Calculated properties

| Crystal | Symmetry | Functional | Computed band gap Eg [eV] | experiment |
|---|---|---|---|---|
| Ga6 O14 Sr5 | P21/c | HSE06 | 4.76 | - |
| CaFe2O4-type CaCo2O4 | - | DD-r²SCANH | 3.25 | - |
| Al1 Se1 Si1 | R-3m | r²SCAN+D4 | 1.45 | - |
| Ir1 P1 Te1 | Pca21 | HSE06 | 1.37 | - |
| Ge3 S8 Si1 | Cc | DD-RSH-CAM with spin-orbit coupling | 3.45 | - |
| Zr6N5 | I4/mmm | r²SCAN | 0.00 | - |
| Be2SnP2Se | I-4m2 | r²SCAN | 1.93 | - |
| Zr2Ta2O9 | Cmmm | HSE06 | 3.99 | - |
| B1 Br1 Cd1 Cu2 S3 | Pmn21 | HSE06 | 1.85 | - |
| Ba2 S3 Zn1 | Pnma | HSE06 | 2.94 | band gap 3.18 eV (powder, optical absorption spectrum) |
| Bi3 Ca5 O28 Ta5 Ti3 | P1 | HSE06 | 3.33 | - |
| Fe4Co8Ga3Ge | R-3m | r²SCAN | 0.00 | - |
| Lu1 Na1 O2 | R-3m | DD-r²SCANH with spin-orbit coupling | 7.01 | - |
| N3 Sr1 Ti1 Y1 | C2/c | r²SCAN | 2.35 | - |
| Al2 Ge1 O5 | Pnnm | HSE06 | 5.74 | - |
| cubic mercury(II) fluoride | - | HSE06 | 2.90 | - |